We ran DFT (PBEsol) on a (100) slab of Pt5Ti (about 10 Å thick, with Ir for the outermost Pt) and found that its WF is 5.29 eV.

When a neutral zirconium-site vacancy (V(Zr)) (site 2 of 3) in AlC2Ta2Zr3 (space group P3m1) (32-atom cell, from the pure elements) is calculated with HSE06 hybrid DFT (remark: doubtful: it includes the strain energy of another functional's geometry), the defect formation energy is 5.98 eV.

We ran PBEsol+DMFT on the (100) surface plane of AuBaNiP (space group P4/nmm) (3.9 Å film) and found that its maximum long-time d-shell magnetic moment in the paramagnetic phase is 0.047 μB and its instantaneous d-shell moment (maximum over sites) is 0.979 μB.

We ran r2SCAN meta-GGA on the (0001) surface plane of Cu3MgNi2 (space group R-3m) (6.3 Å film) (remark: doubtful) and found that its DOS within ~0.2 eV of E_F is 0.580 states/eV per atom.

We ran DFT-LDA on the (001) surface plane of AlPd4 (space group P213) (6.6 Å film) and found that its WF is 4.95 eV.

When the (101) surface plane of rubidium calcium chloride (space group P4/mbm) (6.5 Å film) is calculated with DFT (PBEsol), the E_vac − E_CBM is 1.41 eV.

We ran DFT (PBEsol) on Pd2ZnSi2 (space group C2/m) and found that its cell volume per atom is 15.7 Å3/atom.

We ran r²SCAN+rVV10 on a molybdenum dopant on an iron site (Mo(Fe)) in Fe2Ge3Mn3 (space group P63/mcm) (1 in 8) and found that its DOS within ~0.4 eV of E_F is 0.438 states/eV per atom, its near-E_F spin polarization is -35.37 %, its net magnetic moment of the simulation cell (spin only) is 56.42 μB and its largest local spin magnetic moment μ_spin is 3.578 μB.

We ran HSE03 on a freestanding sheet of GaInSe3 (space group C2/m) (2 layers) and found that its VBM depth below vacuum is 6.51 eV.

When the (100) surface plane of Cr3Pd7 (space group C2/m) (13.5 Å film) is calculated with PET-OMat-S (machine-learned potential) (remark: not the ground state), the E_surf is 1.72 J/m2.

When a copper dopant on a nickel site (Cu(Ni)) (site 2 of 3) in Ga3Ni4SnSr2 (space group C222) (1 in 12) is calculated with DFT (PBEsol), the DOS within ~0.4 eV of E_F is 0.578 states/eV per atom.

We ran r²SCAN-L on Fe8S4Se3Te (space group I4mm) and found that its DOS within ~0.4 eV of E_F is 0.709 states/eV per atom.

We ran r²SCAN+SOC on a neutral copper-site vacancy (V(Cu)) in CuScY (space group P4/nmm) (24-atom cell) and found that its DOS within ~0.4 eV of E_F is 1.063 states/eV per atom.

We ran GAM on Ni3O6Tl (space group C2/m) and found that its DOS within ~0.2 eV of E_F is 0.744 states/eV per atom.

When a neutral copper-on-platinum antisite defect (Cu(Pt)) (site 1 of 4) in CuPt9Zn2 (space group P4/mmm) (48-atom cell) is calculated with r²SCAN+SOC, the DOS within ~0.4 eV of E_F is 0.744 states/eV per atom.

When Ga2In2V (space group Fmmm) is calculated with MACE-MPA-0 (machine-learned potential), the bulk modulus is 65 GPa.

When AuInScZn (space group F-43m) is calculated with HSE06 hybrid DFT, the calculated energy gap is 0.00 eV.

We ran r2SCAN meta-GGA on the (11-20) surface plane of CsS2Sc (space group P63/mmc) (3.8 Å film) and found that its E_vac − E_CBM is 2.00 eV.

We ran optB88-vdW on the (010) surface of ScSbTe (space group Pnma) (4.0 Å film) and found that its WF is 4.53 eV.

When LaZnAl2Si (space group I4mm) is calculated with r2SCAN meta-GGA, the length of lattice vector a is 4.250 Å and the c-axis lattice parameter is 10.74 Å.

We ran rev-vdW-DF2 on a technetium dopant on a rhenium site (Tc(Re)) in double perovskite Ba2CaO6Re (space group I4/m) (1 in 4) and found that its DOS within ~0.4 eV of E_F is 0.442 states/eV per atom.

We ran r²SCAN+rVV10 on the (010) surface plane of AgIn2Ni (space group Imm2) (10.8 Å film) and found that its E_surf is 1.25 J/m2.

When a sulfur dopant on a chlorine site (S(Cl)) in a sheet of tungsten dichloride dioxide (25% S) is calculated with TASK, the net magnetic moment of the simulation cell (spin only) is 1 μB and the largest local spin magnetic moment μ_spin is 0.585 μB.

We ran OFR2 on a cobalt dopant on a phosphorus site (Co(P)) in Mg2N3P (space group Cmc21) (25% Co) and found that its calculated width of the largest electronic gap close to E_F is 2.050 eV and its calculated energy gap between occupied and unoccupied states is 0.689 eV. Measurements on undoped Mg2N3P (Cmc21) find a band gap of 5.3 eV (powder, N K-edge X-ray emission and absorption spectroscopy).

We ran DFT (PBEsol) on the (10-10) surface plane of hexagonal Ni3Sn (9.1 Å film) and found that its DOS within ~0.2 eV of E_F is 1.055 states/eV per atom.

We ran DFT-LDA on dicobalt boride (space group I4/mcm) and found that its DOS within ~0.4 eV of E_F is 1.019 states/eV per atom, its near-E_F spin polarization is -54.77 % and its largest local spin magnetic moment μ_spin is 1.111 μB. Experiment gives it an ordered moment of 0.76 μB (tetragonal I4/mcm, for Co, magnetization).

We ran r²SCAN+D4 on La6As2P3S (space group C2/m) and found that its DOS within ~0.4 eV of E_F is 0.218 states/eV per atom.

We ran BLYP on a neutral In vacancy (next to 3 As and 1 Sb) in In3GaAs3Sb (space group Pmm2) (32-atom cell, from the pure elements) (remark: doubtful: it includes the strain energy of another functional's geometry) and found that its defect formation energy is 0.86 eV.

We ran r2SCAN meta-GGA on Mg6Zr3Sc5 (space group Amm2) and found that its formation energy from the elements is -0.05 eV per atom.

We ran r2SCAN meta-GGA on an arsenic dopant on a sulfur site (As(S)) (site 1 of 2) in ordered ZnS0.5Te0.5 (space group R3m) (1 in 8) and found that its substitution energy E_sub is 1.83 eV.

We ran r²SCAN+SOC on BaCa2Mg (space group P4/mmm) and found that its formation energy from the elements is -0.01 eV per atom.

When AlC3Hf2Ta2 (space group P63/mmc) is calculated with HSE06 hybrid DFT, the bulk modulus is 222 GPa.